We ran r2SCAN meta-GGA on stannite-type CuMn2InSe4 [#121] and found that its unit-cell edge length a is 5.815 Å and its lattice constant c is 11.68 Å. As measured, it has a = 5.811, c = 11.574 Å (powder X-ray diffraction).